Computed values

DFT-LDA predicts that Rb2In2(Te4O10)(TeO3)2 (space group No. 2) has an energy of formation of -1.52 eV/atom.
HSE gives P-phase sodium metaniobate a calculated least direct gap of 3.90 eV. When it is measured, the smallest direct gap is 4.45 eV (295 K, spectroscopic ellipsometry).
BLYP predicts that hexagonal perovskite Ba5Ta4O15 has a volume of 15.3 Å³/atom. When it is measured, the volume is 14.29 Å³/atom (298 K, diffraction).
r²SCAN predicts that FeB-type thorium monosilicide has a volume of 24.4 Å³/atom. Experiment gives it a volume of 24.08 Å³/atom (diffraction).
RPBE gives lanthanum oxytelluride (space group No. 139) an energy of formation of -2.89 eV/atom.
PBE0 predicts that copper cadmium titanium oxide (Cu3CdTi4O12) (space group No. 204) (remark: in its own antiferromagnetic order) has a net moment of 0.00 μB/atom.
vdW-DF2 predicts that CsSbSe2 (space group No. 14) has an energy of formation of -0.77 eV/atom.
r²SCAN0 gives burnt lime a calculated band gap of 6.43 eV. As measured, it has a band gap of 7.03 eV.